Simulation summary

crystal & space group & system & functional & remark & volume [A^3/atom] & experiment \\
\hline
BaGaBO4 & Pnma & - & MACE-MPA-0 (machine-learned potential) & - & 13.1 & - \\
BaAlBr₆ & Fm3̄m & at 3 GPa & MS-B86bl & - & 41.3 & - \\
karrooite (MgTi2O5) & Cmcm & +1.6% biaxial strain in the (010) plane & GFN1-xTB (tight binding) & - & 10.1 & unstrained MgTi2O5 (Cmcm): volume 11.37 Å³/atom (diffraction) \\
Pb₂ZnHgTe₄ & P2/m & at 4.5 GPa & PBEsol & - & 26.8 & - \\
B1 hafnium(III) nitride & - & +1.2% uniaxial strain along [111] & r2SCAN & - & 11.6 & unstrained HfN (Fm-3m): volume 11.53 Å³/atom (diffraction) \\
Hf₅AgIn₄ & P4/mmm & - & PET-OMat-S (machine-learned potential) & - & 21.2 & - \\
Sr₄Ca₄Mg₃Ag & P1 & - & r2SCAN & - & 39.9 & - \\
Sn8S4SeTe3 & C2/m & - & r2SCAN & - & 27.6 & - \\
Pb₃SeTe₂ & C2/c & - & MACE-MPA-0 (machine-learned potential) & - & 33.7 & - \\
GaBN2 & P-4m2 & - & r2SCAN & - & 8.4 & - \\
zirconium triselenide (ZrSe₃) & Cmcm & at 1 GPa & r2SCAN+D3(BJ) & - & 23.7 & ZrSe3 (P21/m) at ambient pressure: volume 23.74 Å³/atom (diffraction) \\
Ag₃CuAl₆ & P3m1 & - & EAM (force field) & - & 18.3 & - \\
Na4LiI5 & R-3m & - & SevenNet-0 (machine-learned potential) & - & 33.1 & - \\
Pb3WO6 & Fm-3m & at 6 GPa & PBEsol & - & 14.9 & - \\
SrSnS₃ & Cmcm & - & PBEsol & - & 22.4 & - \\
MgZnSn2P4O16 & C2/m & +1.5% biaxial strain in the (001) plane & PBEsol & - & 11.8 & - \\
NaGaS₂ & I4̄2d & - & PBEsol & - & 22.5 & - \\
2H-YCuO2 & P63/mmc & -1.2% biaxial strain in the (10-10) plane & PET-OMAD-S+D3(BJ) (machine-learned potential) & - & 14.5 & - \\
Sb₃AuO₆ & P2/m & - & PBEsol & - & 14.8 & - \\
MgZnGa₄O₈ & Amm2 & - & MACE-MPA-0+D3(BJ) (machine-learned potential) & - & 9.6 & - \\
lanthanum yttriate (LaYO₃) & Imma & -1% biaxial strain in the (100) plane & PBEsol & - & 15.0 & - \\
W₂Ru₂Cu₃Ni & Cm & - & PBEsol & - & 12.8 & - \\
TiMn₂Fe₅ & I4/mmm & +1.5% biaxial strain in the (001) plane & PBEsol & doubtful: it relaxed to a cell whose proportions differ from the given one's by over 8% & 11.1 & - \\
Zr₂Au₄Ag₃ & C2/m & - & PET-MAD-S 1.6 (machine-learned potential) & - & 18.3 & - \\
Ti₄CN & Cmmm & - & MACE-MPA-0 (machine-learned potential) & - & 12.7 & - \\
KAc₂OsSe₆ & Fm3̄m & - & PBEsol & - & 26.8 & - \\
In₂AlGaS₄ & C2 & - & PBEsol & - & 23.2 & - \\
Cs₂NaP & P6₃/mmc & - & LDA & doubtful: it relaxed to a cell whose proportions differ from the given one's by over 8% & 34.4 & - \\
SrMgZn₂In₂ & P3̄m1 & - & r2SCAN+SOC & - & 23.7 & - \\
Ba2Pt2Au2BiAsP2 & P4mm & - & MACE-MPA-0 (machine-learned potential) & - & 22.8 & - \\
Cu₄ZnCdGe₂S₂Se₆ & Cm & at 3 GPa & HSE06 & - & 21.0 & - \\
TaPd & P4/nmm & - & PET-MAD-S 1.6 (machine-learned potential) & - & 16.4 & - \\